Simulation summary

## 1T-tin(IV) sulfide, under biaxial strain of +1.2% in the (0001) plane
HSE06@PBE results
theoretical lowest direct bandgap: 2.253 eV
expt.: unstrained SnS2 (CdI2 type (C6), P-3m1): smallest direct gap 2.88 eV (direct transition, optical absorption)

## CoPt2Cu2 (R3m)
PET-OMat-S (machine-learned potential) results
bulk modulus B_0: 188 GPa

## InGaAsSb (Pmm2), at 4.5 GPa
DFT (PBE) results
a-axis length: 4.239 Å
unit-cell edge length b: 4.277 Å
length of lattice vector c: 6.058 Å
ρ_calc: 5.764 g/cc
avg. NN distance r_NN: 2.554 Å
shortest Ga nearest-neighbour distance: 2.498 Å

## La3Pb (Pm-3m)
DFT (r2SCAN) results
theoretical band-gap energy: 0.0 eV

## GeBi2Sb2Te7 (P3m1), +1% biaxial strain in the (0001) plane
rev-vdW-DF2 results
strain energy E_s: 1.336 meV atom⁻¹
avg. in-plane stress (+ = tension): 0.657 GPa

## LaYAl2O6 (Fm-3m)
MACE-MPA-0 (machine-learned potential) results
remark: without LO-TO splitting
highest Γ-point phonon frequency: 793 cm⁻¹

## zinc-blende indium(III) phosphide
RPBE results
mean atomic volume: 27 Å^3/atom
expt.: volume 25.41 Å³/atom (diffraction)

## KBiHf2O6 (Amm2)
hybrid DFT (HSE06) results
theoretical band-gap energy: 5.1 eV